Calculated properties

- chalcopyrite BeSiN<sub>2</sub>, uniaxially strained by +1.6% along [001]: PBE computed direct gap E<sub>g</sub>,dir 3.657 eV
- tetragonal K<sub>4</sub>HI<sub>3</sub> (space group P4/mmm), in the unit cell of K<sub>4</sub>HBr<sub>3</sub>: PBE0@PBE computed bandgap energy 5.5 eV
- orthorhombic barium lead zirconium oxide BaPbZr<sub>2</sub>O<sub>6</sub> (space group Pmm2), uniaxially strained by -1.5% along [001]: LDA volume per atom 14 Å^3/atom
- orthorhombic cadmium zinc tin oxide CdZnSnO<sub>4</sub> (space group Pmma), under biaxial strain of +1.6% in the (001) plane: PBE effective mass of electrons 0.15 mₑ
- beta-quartz SiO<sub>2</sub>, uniaxially strained by -2.25% along [0001]: LDA volume per atom 13 Å^3/atom; vs experiment: unstrained SiO2 (P6222): volume = 13.23 Å³/atom (diffraction)
- Ge<sub>2</sub>PBr, ultrathin sheet, in-plane strain: -2%, biaxial: PBEsol strain energy 4.902 meV per atom, mean normal membrane stress (tension positive) -1.980 N/m
- 21R-SiC (space group R3m), +1.5% uniaxial strain along [1-100]: PBEsol volume per atom 10 Å^3/atom; vs experiment: unstrained SiC (P3m1): volume = 10.33 Å³/atom (diffraction)
- LiBaH3 (space group Pm-3m): SevenNet-0 (machine-learned potential) (remark: without LO-TO splitting) highest Γ-point phonon frequency 1057 1/cm
- NaLiNb2O6 (space group R3), -2% biaxial strain in the (0001) plane: CHGNet 0.3.0 (machine-learned potential) strain energy 4.144 meV per atom, ⟨σ<sub>∥</sub>⟩ (tension positive) -2.854 GPa
- monoclinic Ca<sub>2</sub>Mg<sub>4</sub>AsBi<sub>3</sub> (space group Cm): PBE harmonic mean of the directional hole effective masses 0.111 mₑ
- silver bismuth chloride AgBiCl<sub>4</sub>, ultrathin sheet, uniaxial ε = +1% along the shortest lattice translation: PBEsol conduction band minimum below the vacuum level 4.7 eV
- tetragonal ZrSi<sub>5</sub>N<sub>8</sub> (space group I-4): PBE lowest optical-branch frequency at the BZ center (negative for an imaginary mode) 75.99 1/cm, mean clamped-ion dielectric constant 5.425
- Ga3Ti2AlO9 (space group P-3m1): PBE (remark: doubtful) harmonic mean of the directional hole effective masses 0.857 mₑ
- trigonal indium gallium nitride In<sub>5</sub>GaN<sub>6</sub> (space group P3m1): PET-MAD-S 1.6 (machine-learned potential) volume per atom 15 Å^3/atom
- trigonal ordered AlP<sub>0.5</sub>As<sub>0.5</sub> (space group P3m1): GFN1-xTB (tight binding) lowest optical-branch frequency at the BZ center (negative for an imaginary mode) 67.33 1/cm
- orthorhombic ordered HgSe<sub>0.75</sub>Te<sub>0.25</sub> (space group Pmm2): Stillinger-Weber (force field) lowest optical-branch frequency at the BZ center (negative for an imaginary mode) 41.88 1/cm
- ordered Zr<sub>0.5</sub>Ti<sub>0.5</sub>Se<sub>2</sub>, ultrathin sheet, in-plane strain: -1%, biaxial: rSCAN (remark: doubtful: the k-mesh, or the interpolation on it, may be too coarse) E<sub>vac</sub> − E<sub>F</sub> 5.4 eV
- Cs2PdI2F4 (space group C2/m), uniaxially strained by -0.5% along [010]: PBE (remark: doubtful) effective mass of electrons 0.21 mₑ
- CuBr, sheet: PBE (remark: doubtful) cell parameter a 3.887 Å
- orthorhombic barium titanium ruthenium oxide Ba<sub>2</sub>TiRuO<sub>6</sub> (space group Pmm2), strained +2.25% in shear between [010] and [100]: SevenNet-0 (machine-learned potential) strain energy 1.761 meV per atom, shear stress τ 1.895 GPa
- CsTlBr2 (space group P-3m1): SCAN lowest optical-branch frequency at the BZ center (negative for an imaginary mode) 27.97 1/cm
- rhombohedral ordered In<sub>1.5</sub>Ga<sub>0.5</sub>S<sub>3</sub> (space group R3), under biaxial strain of +3% in the (0001) plane: HSEsol computed bandgap energy 0.9 eV
- AlBSb<sub>2</sub>, ultrathin sheet: HSE06@PBE conduction band minimum below the vacuum level 3.7 eV
- trigonal KNaSn<sub>7</sub> intermetallic (space group P3m1): PBE (remark: doubtful) DOS near E<sub>F</sub> (about ±0.2 eV) 0.331 states/eV per atom